Simulation summary

formula	space group	system	method	remark	result	experimental value
silicon dioxide	Ibam	-1.2% uniaxial strain along [100]	vdW-DF-cx	-	computed E_gap 5.88 eV	unstrained SiO2 (quartz, P3121): band gap 9.0 eV (approximate)
MoGa₃	Pm3̄m	-	hybrid DFT (HSE06)	-	computed E_gap 0.00 eV	-
Ba₂AuAs	R3m	-	PET-OMAD-S (machine-learned potential)	-	modulus of rigidity (Hill average) 11.49 GPa; E_Hill 30.06 GPa; structural energy difference relative to the Fm3̄m form 76.36 meV atom⁻¹; ν_VRH 0.308; polycrystalline longitudinal elastic wave velocity v_l 2.575 km/s; v_t (polycrystal) 1.356 km/s	-
RbRhS2	R-3m	-	SevenNet-0 (machine-learned potential)	without LO-TO splitting	top zone-centre optical mode 286 cm-1	-
Zr₂N	P4₂/mnm	-	rev-vdW-DF2	-	density of states N(E) averaged over approximately E_F ± 0.2 eV 0.505 states/eV per atom	-
Sn₃Si₅	R3m	-	DFT (PBEsol)	-	atomic volume 25.1 A^3/atom	-
Ba₂MnTeO₆	Fm3̄m	-	DFT (PBEsol)	not the ground state	atomic volume 13.6 A^3/atom	volume 13.82 Å³/atom (2 K, diffraction)
Mn2NiPt9	P-3m1	-	DFT (r2SCAN)	-	density of states N(E) averaged over approximately E_F ± 0.4 eV 0.807 states/eV per atom; electron spin polarization in an energy window around E_F -8.97 %; maximum local spin moment 4.128 μ_B	-